First-principles data

VWO4 (vanadium tungsten oxide) (Pmn2_1, orthorhombic) by TM (remark: doubtful: it includes the strain energy of another functional's geometry) => formation energy from the elements -2.04 eV atom⁻¹
HfSn3S3Se5 (P3m1, trigonal), +2% biaxial strain parallel to (0001), zero out-of-plane strain by r²SCAN+rVV10 => strong-absorption onset (α = 10 μm⁻¹) 2.048 eV, power reflection coefficient at 589 nm 32.34 %, refractive index at a wavelength of 589 nm 3.550, imaginary part of the refractive index at 589 nm 0.533, refractive index at a wavelength of 193 nm 2.046, imaginary part of the refractive index at 193 nm 2.420
SnGeCSi5 (P222), +1.5% uniaxial strain along [001] by r²SCAN => volume per atom 19.1 A^3/atom
intermetallic Nb8Al (C2/m, monoclinic) by TM => volume per atom 17.6 A^3/atom
Ga2S2Te (R-3m, rhombohedral), -2% biaxial strain parallel to (0001) by r²SCAN+D3(BJ) => volume per atom 20.9 A^3/atom
Ag2SnSe3 (silver tin selenide) (Cmc2_1, orthorhombic), -3% biaxial strain parallel to (001) by PBEsol => volume per atom 26.2 A^3/atom
Cd4MgHgSe4Te2 (Pmm2), at 1.5 GPa by HSE06 => calculated direct gap Eg,dir 1.197 eV
ordered BiSe1.75S0.25 (Cm, monoclinic), under uniaxial strain of -2.4% in the [010] direction by GFN1-xTB (tight binding) => volume per atom 23.0 A^3/atom
intermetallic VNbWRu3 (P4mm, tetragonal), -0.8% biaxial strain parallel to (001) by r²SCAN => DOS near EF (about ±0.2 eV) 0.872 states/eV per atom, strain energy 2.071 meV atom⁻¹, avg. in-plane stress (+ = tension) -2.535 GPa
intermetallic NaBi2 (Fd-3m, cubic) by MACE-MPA-0 (machine-learned potential) => arithmetic mean of the Voigt and Reuss shear moduli 7.14 GPa, VRH Young's modulus 19.88 GPa, elastic stiffness c11 36.16 GPa, elastic stiffness c12 27.82 GPa, elastic stiffness c44 10.24 GPa, Voigt-Reuss-Hill Poisson ratio ν_VRH 0.392
intermetallic Ti2ZrCo3 (P4/mmm, tetragonal) by N12 (remark: doubtful: it includes the strain energy of another functional's geometry) => formation energy from the elements -0.38 eV atom⁻¹
intermetallic Ir5Pd (Cmmm, orthorhombic) by PBEsol => volume per atom 14.1 A^3/atom
ordered NaZnAs0.5P0.5 (P-4m2, tetragonal) by HSE06 => formation energy from the elements -0.34 eV atom⁻¹
B2Al2NP3 (P3m1, trigonal) by HSE12s => calculated Eg 0.42 eV
HfZrTiVS8 (P2/m) by r²SCAN+rVV10 => power reflection coefficient at 589 nm 40.89 %, refractive index at a wavelength of 589 nm 3.591, imaginary part of the refractive index at 589 nm 1.796, refractive index at a wavelength of 193 nm 1.839, imaginary part of the refractive index at 193 nm 1.591
HfSn2Te6 (hafnium tin telluride) (C2/m, monoclinic) by r²SCAN+D3(BJ) => volume per atom 32.3 A^3/atom
Nb2TiSe6 (niobium titanium selenide) (C2/m, monoclinic) by HSE06+D3(BJ) => volume per atom 20.6 A^3/atom
AgCuF3 (silver copper fluoride) (Pm-3m, cubic) by r²SCAN => DOS near EF (about ±0.2 eV) 0.334 states/eV per atom
ordered Mg0.5Cd0.5Te (R3m, rhombohedral) by PET-OMat-S (machine-learned potential) => formation energy from the elements -0.67 eV atom⁻¹
double perovskite Sr2AlTaO6 (Fm-3m), +1.5% biaxial strain in the (110) plane by r²SCAN => volume per atom 12.1 A^3/atom
NbO2 (I41/a) by HSE06 => calculated Eg 1.32 eV; vs measured: NbO2 (distorted rutile, body-centred tetragonal, I41/a): band gap 0.85 eV (film, optical absorption)
TlFeF6 (thallium iron fluoride) (R-3, rhombohedral) by HSE06 => maximum local spin moment 4.357 μ_B
Hf4C2AsSe (P-6m2, hexagonal), -0.75% biaxial strain parallel to (0001) by PBEsol => volume per atom 15.4 A^3/atom
Pd3TeSe5 (R3) by MACE-MPA-0 (machine-learned potential) (remark: doubtful: it includes the strain energy of another functional's geometry) => formation energy from the elements -0.28 eV atom⁻¹
Fe4Co4PtNi (Amm2) by SevenNet-l3i5 (machine-learned potential) (remark: without LO-TO splitting) => ω_max(Γ) 247 cm⁻¹
MgInCoCl6 (magnesium indium cobalt chloride) (P312, trigonal) by HSE06 (remark: doubtful: it includes the strain energy of another functional's geometry) => formation energy from the elements -1.20 eV atom⁻¹
intermetallic Zr3Ti3Sn2Pb (P-62m, hexagonal) by optB88-vdW => DOS near EF (about ±0.2 eV) 0.681 states/eV per atom
α-PbO2-type SnO2 (Pbcn) by LAK => strong-absorption onset (α = 10 μm⁻¹) 4.533 eV, power reflection coefficient at 589 nm 10.61 %, refractive index at a wavelength of 589 nm 1.966, imaginary part of the refractive index at 589 nm 0.000, refractive index at a wavelength of 193 nm 2.169, imaginary part of the refractive index at 193 nm 0.437; vs measured: SnO2 (P42/mnm): refractive index 2 (at 589 nm)
intermetallic UMn2 (Cmcm, orthorhombic) by OFR2 => DOS near EF (about ±0.4 eV) 1.577 states/eV per atom
intermetallic Ni2CoAl3 (P3m1, trigonal) by r²SCAN+rVV10 => DOS near EF (about ±0.2 eV) 0.605 states/eV per atom, spin polarisation of the electronic states near the Fermi level -34.21 %, maximum local spin moment 1.700 μ_B
ordered Ba3Si0.5Ge0.5O (I-42m, tetragonal), under uniaxial strain of +3% in the [110] direction by HSE06 => calculated Eg 0.29 eV
As2SSe2 (R-3m, rhombohedral), under uniaxial strain of -1.2% in the [11-20] direction by vdW-DF-C09 => calculated direct gap Eg,dir 0.550 eV